First-principles data

1. YScGeSiO7 in P1: DFT-PBE calculated bandgap 4.54 eV
2. In4SeS3 in R3m: PBE+D3(BJ) bulk modulus B0 29 GPa
3. (010) GeSSnTe surface in Cm, film thickness 4.2 Å: DFT-PBE γ_surf 0.16 J/m²
4. (0001) 4H-germanium surface, hydrogen-terminated film, 6.7 Å thick: DFT-PBE distance between the slab's top and bottom atomic planes, not counting H 4.045 angstrom, smallest separation between two non-hydrogen atoms 2.474 angstrom
5. Cl3CsIRb3 in Pm-3m, Se substitutional on I, substituted fraction x = 1/4: RPBE (remark: doubtful: it includes the strain energy of another functional's geometry) ΔE_sub 2.31 eV
6. hexagonal GST-147, Pb substitutional on Sb (site 2 of 2), substituted fraction x = 1/12: rev-vdW-DF2 ΔE_sub -0.30 eV
7. half-Heusler BiGdPt, Sn substitutional on Bi, substituted fraction x = 1/8: PET-OMat-S (machine-learned potential) ΔE_sub -0.19 eV
8. (010) Cd3S2Se surface in Imm2, film thickness 6.3 Å: DFT-r2SCAN γ_surf 0.48 J/m²
9. Cl6NiRb2Zn in P-3: BLYP highest spin magnetic moment among all atomic sites 1.437 Bohr magnetons
10. CdHgSeTe in P3m1: DFT-PBEsol (remark: doubtful) elastic modulus C44 11.38 GPa, isotropic Poisson ratio (VRH) 0.369, longitudinal wave velocity of the polycrystalline aggregate 3.022 km s⁻¹, isotropic aggregate VS 1.375 km s⁻¹, Debye characteristic temperature from elastic data 146.1 K
11. Ga2InP3 in Cm: SevenNet-l3i5 (machine-learned potential) volume 22.6 Å3/atom
12. Mg2ZnO3 in P-3m1, (11-20) surface, 9.0 Å film: DFT-PBEsol calculated bandgap 1.46 eV
13. CO8Si3 in C2: MACE-MPA-0 (machine-learned potential) bulk modulus B0 33 GPa
14. marcasite-type ruthenium diantimonide: DFT-r2SCAN calculated bandgap 0.15 eV [experimental value: band gap 0.29 eV (marcasite, single crystal, electrical resistivity)]
15. (110) Al2Cu surface in Pmmm, film thickness 4.3 Å: DFT-PBEsol mean nearest-neighbour distance 2.648 angstrom, slab thickness between the outermost nuclei 2.408 angstrom, separation of the closest pair of atoms 2.607 angstrom
16. MnP-type PdGe in Pnma, (010) surface, 5.3 Å film: optB88-vdW (remark: doubtful: it includes the strain energy of another functional's geometry) γ_surf 1.26 J/m²
17. YSc4N5 in C2/m, (100) surface, 18.8 Å film: rev-vdW-DF2 (remark: doubtful: it includes the strain energy of another functional's geometry) γ_surf 3.12 J/m²
18. (100) MoSi6W2 surface in C2/m, film thickness 15.7 Å: DFT-PBEsol D(E) averaged from about 0.2 eV below to about 0.2 eV above EF 0.338 states/eV per atom
19. CrCl3 in C2/m: rev-vdW-DF2 (remark: doubtful) hole eff. mass (directional harmonic avg.) 2.475 m₀
20. (010) MoSi4W surface in Cmmm, film thickness 11.8 Å: DFT-PBEsol D(E) averaged from about 0.2 eV below to about 0.2 eV above EF 0.415 states/eV per atom
21. Ge4SiSn3 in P3m1, neutral Ge vacancy (next to 3 Ge and 1 Si), 32-site supercell: DFT (LDA) D(E) averaged from about 0.4 eV below to about 0.4 eV above EF 0.212 states/eV per atom
22. AlGa3N4, free-standing 2D crystal: DFT-PBE calculated bandgap 2.42 eV
23. (100) tetragonal N3Nb4 surface, film thickness 4.4 Å: DFT-PBEsol mean nearest-neighbour distance 2.135 angstrom, slab thickness between the outermost nuclei 2.579 angstrom, separation of the closest pair of atoms 2.115 angstrom
24. Cu6Hg3As4S12 in R3: DFT-PBEsol lattice constant a 13.63 angstrom, c 9.249 angstrom [experimental value: a = 13.73, c = 9.329 Å (aktashite)]